Computed values

MACE-MPA-0 (machine-learned potential) predicts that FeCo2Mn2 in I4/mmm has a cell volume per atom of 10.9 Å3/atom.
PBEsol predicts that NbNO in I41md (+1% uniaxial strain along [110]) has a cell volume per atom of 13.0 Å3/atom. In the lab, unstrained NbNO (P21/c) shows a volume of 10.65 Å³/atom (diffraction).
SCC-DFTB (tight binding) gives R8 Si (-0.5% [0001] uniaxial strain) a cell volume per atom of 18.1 Å3/atom. In the lab, unstrained Si (Fd-3m) shows a volume of 20.02 Å³/atom (diffraction).
PBE predicts that ordered Sc<sub>0.5</sub>Al<sub>0.5</sub>N in P3m1, trigonal (-3% equibiaxial strain in (0001)) has a cell volume per atom of 12.2 Å3/atom.
PBE gives Sc<sub>2</sub>PbTe<sub>4</sub> in Pnma, orthorhombic a cell volume per atom of 31.2 Å3/atom.
PBEsol gives LiFeS2O8 in C2/m (-1.5% biaxial strain in the (100) plane) a cell volume per atom of 11.2 Å3/atom.
LDA gives MgCd<sub>2</sub>Te<sub>3</sub> in I-4m2, tetragonal a cell volume per atom of 32.5 Å3/atom.
MACE-MPA-0+D3(BJ) (machine-learned potential) gives ordered W<sub>0.5</sub>Mo<sub>0.5</sub>SSe in P-6m2, hexagonal (+3.6% equibiaxial strain in (0001)) a cell volume per atom of 20.4 Å3/atom.